Calculated properties

- La2FeO2S2 [Ibam]: r2SCAN meta-GGA maximum on-site magnetic moment 3.27 μ_B, net magnetization 0.00 T, ferromagnetic stabilization energy relative to the lowest competing magnetic order -4 meV per magnetic atom
- VCo2IrH [P42/mmc]: r2SCAN meta-GGA maximum on-site magnetic moment 1.26 μ_B, net magnetization 0.21 T, magnitude of the spin polarization at the Fermi level 90 %
- Ca2MnTe3 [P-3m1]: r2SCAN meta-GGA maximum on-site magnetic moment 4.55 μ_B, net magnetization 0.00 T, ferromagnetic stabilization energy relative to the lowest competing magnetic order -2 meV per magnetic atom
- NiF3 [C2/c]: r²SCAN+U maximum on-site magnetic moment 1.00 μ_B, net magnetization 0.27 T, magnitude of the spin polarization at the Fermi level 100 %
- Ba3CuPdO5 [Cmmm]: r2SCAN meta-GGA maximum on-site magnetic moment 0.48 μ_B, net magnetization 0.00 T, ferromagnetic stabilization energy relative to the lowest competing magnetic order -73 meV per magnetic atom
- Mn2I3Br [P3m1]: r²SCAN+rVV10 (remark: the magnetic order is undecided) maximum on-site magnetic moment 4.54 μ_B, net magnetization 0.00 T, ferromagnetic stabilization energy relative to the lowest competing magnetic order -2 meV per magnetic atom
- LiMnO2 [I-42d]: r2SCAN meta-GGA maximum on-site magnetic moment 3.04 μ_B, net magnetization 0.00 T, ferromagnetic stabilization energy relative to the lowest competing magnetic order -86 meV per magnetic atom [measured: LiMnO2 (Pmmn): ordered moment = 3.69 μB (for Mn, at 11 K, by neutron diffraction, on a powder)]
- IrHg [P4/mmm]: r2SCAN meta-GGA maximum on-site magnetic moment 0.33 μ_B, net magnetization 0.12 T, magnitude of the spin polarization at the Fermi level 40 %, ferromagnetic stabilization energy relative to the lowest competing magnetic order 1 meV per magnetic atom
- Lu7Cr5O18 [P2_1/c]: r²SCAN+U maximum on-site magnetic moment 2.38 μ_B, net magnetization 0.00 T, ferromagnetic stabilization energy relative to the lowest competing magnetic order -16 meV per magnetic atom
- ThCr2Si2-type TlCo2S2 [I4/mmm]: DFT (PBE) maximum on-site magnetic moment 0.79 μ_B, net magnetization 0.23 T, magnitude of the spin polarization at the Fermi level 36 %, ferromagnetic stabilization energy relative to the lowest competing magnetic order 4 meV per magnetic atom [measured: ordered moment = 0.82 μB (for Co, saturated moment per Co), net moment = 0.328 μB/atom (from the saturation magnetisation)]
- LaTi2PtAl5 [P4mm]: r2SCAN meta-GGA maximum on-site magnetic moment 0.19 μ_B, net magnetization 0.02 T, magnitude of the spin polarization at the Fermi level 9 %, ferromagnetic stabilization energy relative to the lowest competing magnetic order 0.0 meV per magnetic atom
- AgCrP2S6 [P2/c]: r²SCAN+rVV10 maximum on-site magnetic moment 2.70 μ_B, net magnetization 0.00 T, ferromagnetic stabilization energy relative to the lowest competing magnetic order -33 meV per magnetic atom